- C15 TaV<sub>2</sub>, under 2 GPa: PBEsol lattice parameter a 7.029 Å, crystal density 10.82 g/cm3, nearest-neighbor distance averaged over all atoms 2.628 Å, shortest Ta–X distance (X in the first shell) 2.914 Å, maximum first-shell bond length around tantalum 3.044 Å, volume strain ε<sub>V</sub> -0.924 %; vs experiment: TaV2 (MgCu2 type, Fd-3m) at ambient pressure: a = 7.16 Å (neutron diffraction)
- rutile ruthenium dioxide, biaxially strained by -3% in the (001) plane: PBEsol lattice parameter a 4.332 Å, c-axis lattice parameter 3.160 Å, crystal density 7.452 g/cm3, nearest-neighbor distance averaged over all atoms 1.895 Å, shortest O–X distance (X in the first shell) 1.895 Å, maximum first-shell bond length around oxygen 1.965 Å; vs experiment: unstrained RuO2 (P42/mnm): density = 7.05 g/cm³; unstrained RuO2 (tetragonal, P42/mnm): a = 4.51, c = 3.11 Å
- calcium zinc antimonide CaZn<sub>2</sub>Sb<sub>2</sub> in P-3m1: r2SCAN lattice parameter a 4.444 Å, c-axis lattice parameter 7.468 Å, crystal density 5.386 g/cm3, nearest-neighbor distance averaged over all atoms 2.794 Å, shortest Ca–X distance (X in the first shell) 3.214 Å, maximum first-shell bond length around calcium 3.214 Å; vs experiment: a = 4.441, c = 7.464 Å (diffraction)
- H2CdO2 in P-3m1: PBE+D3(BJ) lattice parameter a 3.541 Å, c-axis lattice parameter 4.575 Å, crystal density 4.894 g/cm3, nearest-neighbor distance averaged over all atoms 1.240 Å; vs experiment: a = 3.475, c = 4.67 Å, density = 4790 kg/m³ (trigonal, 288 K)
- hexagonal La2O3 in P-3m1, +1% uniaxial strain along [11-20]: PBEsol lattice parameter a 3.897 Å, c-axis lattice parameter 6.021 Å, crystal density 6.777 g/cm3, nearest-neighbor distance averaged over all atoms 2.413 Å, shortest O–X distance (X in the first shell) 2.351 Å, maximum first-shell bond length around oxygen 2.718 Å; vs experiment: unstrained La2O3 (P-3m1): density = 6.51 g/cm³ (theoretical full density); unstrained La2O3 (hexagonal, P-3m1): a = 3.937, c = 6.13 Å
- ordered Ga<sub>0.5</sub>Al<sub>0.5</sub>N in P4/mmm, -1% axial strain in the [001] direction: PBEsol lattice parameter a 2.936 Å, c-axis lattice parameter 4.101 Å, crystal density 5.856 g/cm3, nearest-neighbor distance averaged over all atoms 2.051 Å, shortest Al–X distance (X in the first shell) 2.051 Å, maximum first-shell bond length around aluminum 2.076 Å
- Ti2Cd in I4/mmm, -0.8% biaxial strain in the (001) plane: PBEsol lattice parameter a 2.794 Å, c-axis lattice parameter 13.42 Å, crystal density 6.596 g/cm3, nearest-neighbor distance averaged over all atoms 2.790 Å, shortest Ti–X distance (X in the first shell) 2.788 Å, maximum first-shell bond length around titanium 3.087 Å; vs experiment: unstrained Ti2Cd (MoSi2 type, I4/mmm): a = 2.865, c = 13.42 Å
- fluorite-type platinum dialuminide: PBEsol lattice parameter a 5.896 Å, crystal density 8.069 g/cm3, nearest-neighbor distance averaged over all atoms 2.553 Å; vs experiment: a = 5.923 Å (polycrystal, XRD), density = 7.963 g/cm³ (X-ray)